Computed values

Task: estimate the HSE06+D3(BJ) result for GaSnSe₃ in P3̄1m (-0.75% (0001) biaxial strain).
Answer: volume 24.2 Å³/atom

Q: What does LDA give for MgCdO₂ in R3̄m?
A: The volume is 10.8 Å³/atom.

Q: What does PET-OMat-S (machine-learned potential) give for V₅Ni in Cmmm (at 3 GPa)?
A: The volume is 12.8 Å³/atom.

Q: What does HSE06+D3(BJ) give for InSe in P-1?
A: The volume is 25.0 Å³/atom.

Q: What does r²SCAN give for tetragonal LaVO4 in I41/amd?
A: The volume is 15.2 Å³/atom.
In experiments on LaVO4 (P21/c), the volume is 13.90 Å³/atom (293 K, diffraction).

Q: What does HSE06 give for Li2PbSe3 in Imm2?
A: The volume is 26.5 Å³/atom.

Q: What does HSE06 give for BaOsAsO₆ in P312 (remark: not the ground state)?
A: The volume is 14.4 Å³/atom.

Task: estimate the r2SCAN+D3(BJ) result for HfSnS₄ in P3m1.
Answer: volume 22.8 Å³/atom

Task: estimate the OFR2 result for B3As2Sb in Imm2.
Answer: volume 15.1 Å³/atom

Q: What does MACE-MPA-0+D3(BJ) (machine-learned potential) give for beta-GaS (-0.75% [0001] uniaxial strain)?
A: The volume is 21.2 Å³/atom.
Experiment gives unstrained GaS (P63/mmc) a volume of 21.57 Å³/atom (diffraction).

Q: What does rev-vdW-DF2 give for BaSrGa in F4̄3m?
A: The volume is 41.7 Å³/atom.

Q: What does SevenNet-l3i5 (machine-learned potential) give for BaAu₂Si in Pmmn?
A: The volume is 25.9 Å³/atom.